Computed values

Q: What does PBEsol give for Mg3MnO4 in C2/m (-0.75% uniaxial strain along [001])?
A: The volume is 10 Å³ per atom.

Experimentally, ZrGa3 (I4/mmm) has a volume of 17.21 Å³/atom (diffraction).
Q: What does r2SCAN give for ZrGa3 in Pm-3m?
A: The volume is 17 Å³ per atom.

Q: What does PBEsol give for Ga4N3As in R3m?
A: The volume is 14 Å³ per atom.

Experimentally, SrCl2 (Fm-3m) has a volume of 28.23 Å³/atom (diffraction).
Q: What does CHGNet 0.3.0 (machine-learned potential) give for fluorite-type SrCl2 in Fm-3m?
A: The volume is 29 Å³ per atom.

Q: What does LDA+SOC give for Ca3AsSb in Pm-3m?
A: The volume is 31 Å³ per atom.

Q: What does MACE-MPA-0 (machine-learned potential) give for Pb2OS in R-3m?
A: The volume is 22 Å³ per atom.

Q: What does rev-vdW-DF2 give for Sb4SeTe5 in Cm (at 4 GPa)?
A: The volume is 29 Å³ per atom.

Task: estimate the PBE result for Pt2Al3 in P-3m1.
Answer: volume 17 Å³ per atom